Computed values

[r²SCAN] MgTa2O6 in P4_2/mnm, #136: calculated bandgap energy = 3.40 eV [experiment: optical gap 4.28 eV (at an unstated temperature, from the absorption edge in transmission, on a single crystal)]
[Stillinger-Weber (force field)] Cd6SSeTe4 in P3m1: bulk modulus K = 47 GPa
[HSE06+BSE] Rb2SCl6 in Fm-3m: binding energy of the first direct exciton = 1.034 eV, photon energy of the first optically allowed exciton resonance = 2.095 eV
[HSE] Hg3WN4 in I-42m, #121 (remark: doubtful: it includes the strain energy of another functional's geometry): ΔHf = 0.60 eV atom⁻¹
[GGA-PBEsol] ordered GaAs0.8Sb0.2 in I-4m2, #119: c44 = 49.33 GPa, Poisson's ratio (Voigt–Reuss–Hill average) = 0.245, hardness (Vickers, empirical estimate) = 5.994 GPa, longitudinal sound velocity vl (polycrystalline) = 4.676 km s⁻¹, shear sound speed (polycrystalline) = 2.717 km s⁻¹, Debye temperature from elastic constants = 312.1 K
[r²SCAN] La2O2Se in I4/mmm, #139, +1% biaxial strain parallel to (001): softest optical mode frequency at q = 0 (negative if unstable) = 66.11 1/cm, average lattice thermal conductivity at 300 K = 6.967 W/m·K, basal-plane (⊥ c) lattice thermal conductivity at T = 300 K = 8.685 W/m·K, c-axis lattice thermal conductivity at 300 K = 3.531 W/m·K, directionally averaged lattice thermal conductivity at 300 K without isotope scattering = 7.087 W/m·K
[r²SCAN] NaLaIn2Cl6 in R3, #146 (remark: doubtful: two programs disagree under PBEsol): average electron effective mass = 7.33 m₀
[r²SCAN] Hf6N2O in P-31m, #162 (remark: without LO-TO splitting): highest-frequency Γ mode without LO–TO splitting = 519 1/cm
[GGA-PBEsol] CaAg2La in Fm-3m: e-ph coupling constant = 0.402, electronic mean free path ℓ at 300 K = 6.047 nm
[HISS+SOC] Ba4CaBi2O2 in P4/mmm, #123: modulus of rigidity (Hill average) = 21.23 GPa, aggregate Young's modulus Y (VRH) = 54.34 GPa, c11 = 59.90 GPa, c12 = 38.44 GPa, c13 = 22.89 GPa, c33 = 81.71 GPa
[TASK] K3TlBr4 in Pm-3m, #221: average electron effective mass = 0.44 m₀
[r²SCAN+SOC] L10 NiFe in P4/mmm, #123: D(E) averaged from about 0.2 eV below to about 0.2 eV above EF = 0.638 states/eV per atom, maximum atom-resolved spin moment = 2.926 μB, magnitude of the largest atomic orbital magnetic moment = 0.043 μB [experiment: Fe0.5Ni0.5 (alloy, Fm-3m): ordered moment 2.6 μB (for Fe, neutron diffraction and magnetometry)]
[GGA-PBEsol] Mg2C3 in C2/m, #12: Debye temperature from elastic constants = 754.3 K
[r²SCAN+D3(BJ)] MgGeAsP in I2_12_12_1, #24: volume per atom = 22.9 Å³/atom
[r²SCAN] tetragonal CsN3 in I4/mcm: softest optical mode frequency at q = 0 (negative if unstable) = 45.04 1/cm, one-third of the trace of the high-frequency dielectric tensor = 2.544, long-wavelength refractive index n∞ averaged over polarisation directions = 1.595, signed birefringence (nε − nω) = -0.171
[PBEsol+SOC] Fe2Ga2Ge in P-3m1, #164 (remark: not the ground state): magnetic moment per atom = 0.64 μ_B/atom
[PET-OMAD-S (machine-learned potential)] PdAg in Pm-3m, #221: ΔHf = 0.02 eV atom⁻¹
[rVV10] SnSb4Se7 in P-3m1, #164: modulus of rigidity (Hill average) = 23.86 GPa, aggregate Young's modulus Y (VRH) = 59.85 GPa, c11 = 85.26 GPa, c12 = 24.87 GPa, c13 = 26.51 GPa, c33 = 49.95 GPa
[r²SCAN] Rh2PtIn in I4/mmm, #139: D(E) averaged from about 0.2 eV below to about 0.2 eV above EF = 1.269 states/eV per atom, mean carrier speed at the Fermi energy = 2.189 10⁵ m/s, Drude plasma energy ħω_p averaged over directions = 3.915 eV, ωp (basal plane) = 4.064 eV, ⟨ρλ⟩ (orientational average) = 9.351 10⁻¹⁶ Ω m², basal-plane ρλ = 8.332 10⁻¹⁶ Ω m²
[rVV10] In2CF2 in P-3m1, #164: volume per atom = 13.8 Å³/atom
[GGA-PBEsol] Ba2LaTaO6 in C2/m, #12, external pressure of 5 GPa: softest optical mode frequency at q = 0 (negative if unstable) = 71.57 1/cm
[DFT-LDA] ordered Mg0.5Cd0.5S0.5Se0.5 in P4/mmm, #123: ΔHf = -0.95 eV atom⁻¹
[HSE] GaAl2PSb2 in P3m1, #156: calculated bandgap energy = 0.22 eV
[HSE] PbZn3Te4 in P-43m, #215: ΔHf = -0.43 eV atom⁻¹
[r²SCAN] Na2LaBiS4 in P2/m, +1% uniaxial strain along [100]: first-shell La bond distance (max.) = 2.898 Å, average transverse strain = -0.201 %
[r²SCAN] CsScCdBr6 in P312, on the lattice of CsScCdCl6 (remark: without LO-TO splitting): highest-frequency Γ mode without LO–TO splitting = 281 1/cm
[r²SCAN] K2AcScSe4 in P2/m, #10: a = 7.461 Å, lattice parameter b = 4.296 Å, length of lattice vector c = 8.018 Å, ρ = 4.523 g cm⁻³, mean nearest-neighbour distance = 2.971 Å, interaxial angle β in the conventional cell = 107.9 °
[evGW0@r²SCAN] ordered Ga0.2Al0.8As0.8Sb0.2 in Imm2, #44: calculated Eg^dir = 1.967 eV
[HSE] Cd2I3Cl3 in C2: calculated bandgap energy = 3.42 eV
[PET-MAD-S 1.6 (machine-learned potential)] CsAcTe2 in P6_3/mmc, #194 (remark: without LO-TO splitting): highest-frequency Γ mode without LO–TO splitting = 116 1/cm
[optB88-vdW] ordered PbS0.5Se0.25Te0.25 in Cm, #8 (remark: doubtful: it relaxed to a cell whose proportions differ from the given one's by over 8%): volume per atom = 36.6 Å³/atom
[GGA-PBEsol] NaBaBO3 in C2/m (remark: without LO-TO splitting): highest-frequency Γ mode without LO–TO splitting = 1220 1/cm